- MgGeN2 (space group R3m), +3% biaxial strain in the (10-10) plane: DFT-PBEsol (remark: doubtful: the gap is so narrow that the bands may be crossed or inverted) calculated Eg (direct) 0.133 eV; vs experimental value: MgGeN2 (Pna21): band gap = 4.28 eV (film, optical transmittance)
- Ga2AlNAs2 (space group Cm): SOGGA11 mean density of states in a window of roughly ±0.2 eV centred on EF 0.047 states/eV per atom